DFT results

* ordered Ta0.25Nb0.75Se2 [#166]: HSEsol theoretical bandgap 0.00 eV
* K2PbSe2O8 [#166]: PBEsol theoretical bandgap 3.50 eV
* Li2NaInCl6 [#146], -2.4% biaxial strain in the (10-10) plane: evGW@r2SCAN theoretical bandgap 7.32 eV
* NaIn3P2Se2 [#115]: HSE06 theoretical bandgap 1.61 eV
* Al2S2Te [I41md]: PBEsol theoretical bandgap 2.56 eV
* TaNb3CN3 [#99]: LDA theoretical bandgap 0.00 eV
* Ba2CaPbS4 [#10]: LDA theoretical bandgap 1.59 eV
* Cs2ThBr5I [#107], -1.6% uniaxial strain along [100]: PBE0 theoretical bandgap 5.59 eV
* CdScAsS [#160]: HSE06 theoretical bandgap 2.25 eV
* KRbLaYS4 [#10]: evGW@r2SCAN theoretical bandgap 4.37 eV
* PdSnSe4 [#12]: HSE06+D3(BJ) theoretical bandgap 0.18 eV
* ordered YW0.5Mo0.5 [#99]: PBEsol theoretical bandgap 0.00 eV
* Na3HgF6 [#146], at 12 GPa: HSE12s (remark: doubtful: a missing or small moment may come from starting with too little spin, or none) theoretical bandgap 0.00 eV
* ordered Mg0.5Zn0.5O [#156], +1.5% uniaxial strain along [0001]: HSE06 theoretical bandgap 3.48 eV; vs observed: Mg0.5Zn0.5O (alloy, P63mc): band gap = 4.5 eV (film)
* ZnGa2SiN4 [#121]: PBEsol0 theoretical bandgap 4.61 eV
* Se [C2221]: HSE06+D3 theoretical bandgap 2.22 eV; vs observed: Se (P3121): band gap = 1.8 eV (298 K)